DFT results

Ti2BiKO6 (space group Pmm2) by r²SCAN+U => mass per unit volume 5.60 g/cc; vs experimental value: K0.5Bi0.5TiO3 (alloy, tetragonal, P4mm): density = 5.77 g/cm³ (ceramic, 298 K, X-ray density, powder XRD Rietveld)
Ba4PdH2F6 (space group I4/mmm) by r2SCAN => ΔH_f -3.06 eV/atom
CuLuS2 (space group Pnma) by r2SCAN => volume per atom 19.7 Å³ per atom; vs experimental value: volume = 20.06 Å³/atom (diffraction)
MgCu2Br4 (space group I-42m) by r²SCAN+rVV10 => volume per atom 25.3 Å³ per atom
WCl6 (tungsten(VI) chloride) (space group Cm) by HSE06 => calculated band gap E_g 2.07 eV
Ag3AsSe3 (space group R3c) by r2SCAN => net magnetic moment μ 0.00 μ_B/atom
SnBrF (space group Pnma) by r²SCAN+rVV10 => ΔH_f -1.64 eV/atom
BeNa2B2O5 (space group C2/c) by r2SCAN => mass per unit volume 2.53 g/cc, energy relative to competing phases -14 meV per atom, E_coh per atom 5.81 eV/atom
MgTb2S4 (space group Cmc2_1) by HSE06 (remark: 4f levels left out) => calculated smallest valence-to-conduction band separation at the same k-point 2.51 eV
triclinic rubidium niobate by r2SCAN => mass per unit volume 4.30 g/cc, E_coh per atom 5.87 eV/atom
MgSO4·4H2O (space group P1) by r²SCAN+rVV10 => volume per atom 8.5 Å³ per atom; vs experimental value: MgH8SO8 (P21/c): volume = 8.84 Å³/atom (diffraction)
TlCdVO4 (space group P1) by r2SCAN => ΔH_f -1.87 eV/atom